Calculated properties

ordered Ta$_{0.5}$Nb$_{0.5}$N (space group P4/mmm) by DFT-PBE => lattice parameter along the a axis 3.123 Å, cell length c 4.422 Å, volumetric mass density 11.62 g/cc, mean nearest-neighbour distance 2.208 Å
Ta$_2$O$_5$ (space group Pmm2), +3% biaxial strain parallel to (100), zero out-of-plane strain by DFT-PBE => E$_{strained}$ − E$_{unstrained}$ 28.16 meV/atom, average of the two in-plane principal stresses (tension taken as positive) 10.07 GPa
orthorhombic ZnB2CSi (space group Pmn2_1) by CHGNet 0.3.0 (machine-learned potential) => cell volume per atom 13.0 Å3/atom
MnP-type NiSi (space group Pnma), +2.4% biaxial strain parallel to (001), zero out-of-plane strain by DFT-PBE => mean nearest-neighbour distance 2.315 Å, shortest Ni–X distance (X in the first shell) 2.315 Å, longest center-to-vertex distance in the Ni coordination polyhedron 2.744 Å
rhombohedral Bi2Se3 (space group R-3m), at 1.5 GPa by PBE+D3(BJ) (remark: without LO-TO splitting) => highest-frequency Γ mode without LO–TO splitting 183 cm-1; vs measured: Bi2Se3 (R-3m): highest zone-centre phonon = 178 cm⁻¹ (at 4 K, by Raman scattering, on a single crystal)
Pt$_3$PdGe$_2$Si$_2$ (space group Pm) by SCAN => density of states N(E) averaged over approximately E$_F$ ± 0.2 eV 0.231 states/eV per atom
MoSn2 (space group P6222), on the lattice of MoPb2 by DFT (r2SCAN) => G$_{Hill}$ 44.94 GPa, E$_{VRH}$ 110.1 GPa, C11 102.9 GPa, C12 28.69 GPa, C13 47.42 GPa
monoclinic InGaAl4N6 (space group Cm) by PET-MAD-S 1.6 (machine-learned potential) => cell volume per atom 11.4 Å3/atom